Within DFT (r2SCAN), neutral hafnium on the iron site (Hf$_\text{Fe}$) in Hf-Fe-Cu compound Hf$_2$FeCu (space group Fm$\bar{3}$m) (32 atoms per supercell, pure elements as reference) is found to have a defect formation energy of 2.1 eV. Within DFT (LDA), the (10$\bar{1}$0) facet of yttrium aluminum telluride (Y$_6$AlTe$_2$) (space group P$\bar{6}$2m) (d$_{slab}$ = 21.3 Å) is found to have a vacuum work function of 3.3 eV. Within SG4, the Ba-Pt-Au-Al compound Ba$_2$PtAuAl$_4$ (space group Amm2) (remark: doubtful: it includes the strain energy of another functional's geometry) is found to have a formation energy per atom of -0.6 eV per atom. The (100) facet of Y-Pd-Zn compound YPd$_2$Zn$_4$ (space group P4$_2$/mnm) (d$_{slab}$ = 11.0 Å) was studied in hybrid DFT (HSE06) (remark: doubtful: it includes the strain energy of another functional's geometry), where its E$_{surf}$ equals 1.5 J/m². Within HSEsol, palladium on the niobium site (Pd$_\text{Nb}$) in 1T-niobium disulphide (space group P$\bar{3}$m1) (1 out of 9) is found to have a mean density of states in a window of roughly ±0.4 eV centred on E$_F$ of 0.389 states/eV per atom. Within TASK, the (110) facet of Ti-Ta compound TiTa$_2$ (space group I4/mmm) (d$_{slab}$ = 11.6 Å) is found to have a vacuum work function of 4.4 eV. Within DFT (r2SCAN), a neutral Ge vacancy (site 3 of 3) in SrNiGe2 (space group P2/m) (32-atom cell, from the pure elements) is found to have a defect formation energy of 1.8 eV. Within BLYP, the (10-11) surface of Sr2P (space group R-3m) (11.2 Å film) (remark: doubtful: it includes the strain energy of another functional's geometry) is found to have an E$_{surf}$ of 0.3 J/m². blossite (copper(II) pyrovanadate) was studied in WC (remark: not the ground state), where its largest on-site spin moment equals 0.568 μ_B. In the lab, Cu2V2O7 (Fdd2) shows an ordered moment of 0.93 μB (for Cu, neutron diffraction). Within DFT (r2SCAN), the (11$\bar{2}$0) facet of Mn-Fe-Co compound Mn$_3$Fe$_3$Co (space group R3m) (d$_{slab}$ = 4.9 Å) (remark: not the ground state; doubtful) is found to have a vacuum work function of 3.9 eV. Within r2SCAN+SOC, gold on the silver site (Au$_\text{Ag}$) (4-fold site) in barium silver bismuth phosphide (BaAg$_2$BiP) (space group P4/nmm) (1 out of 16) is found to have a mean density of states in a window of roughly ±0.4 eV centred on E$_F$ of 0.247 states/eV per atom. Within DFT (LDA), a neutral native tin interstitial (Sn$_\text{i}$) in titanium tin platinum sulfide (TiSnPt$_2$S$_8$) (space group P3m1) (supercell of 36 atoms) (remark: doubtful: the moment doesn't fit the electron count, so bands are partly filled on this k-mesh) is found to have a net spin magnetisation per cell of 1.058 μ_B and a largest on-site spin moment of 0.262 μ_B. A neutral vacancy on the zirconium sublattice (V$_\text{Zr}$) (site 3 of 3) in hafnium zirconium nitride (HfZr$_5$N$_6$) (space group P$\bar{6}$m2) (48 atoms per supercell, pure elements as reference) was studied in r2SCAN+D3(BJ)-ATM (remark: doubtful), where its defect formation energy equals 4.5 eV. Within r2SCAN+D3(BJ), magnesium tin oxide (Mg$_3$Sn$_5$O$_8$) (space group Pm) is found to have a calculated widest band gap in the vicinity of the Fermi level of 0.875 eV and a calculated HOMO-LUMO gap of 0.875 eV. Within MVS, the (001) surface of ZrTa8Nb2 (space group C2/m) (14.3 Å film) is found to have a mean density of states in a window of roughly ±0.2 eV centred on E$_F$ of 1.084 states/eV per atom. Neutral calcium on the barium site (Ca$_\text{Ba}$) in Ba-Sr-Ca compound Ba$_4$Sr$_4$Ca$_5$ (space group P$\bar{1}$) (26 atoms per supercell, pure elements as reference) was studied in DFT (PBEsol), where its defect formation energy equals 0.0 eV.